Task: estimate the r²SCANh result for CuTa3O8 (#189).
Answer: net magnetic moment 0.00 μB per atom

Q: What does DFT-HSE06 give for Nb2SiTe4 (#2)?
A: The calculated band gap is 0.37 eV.
In experiments on Nb2SiTe4 (monoclinic layered, P21/c), the band gap is 0.39 eV (77 K, scanning tunnelling spectroscopy).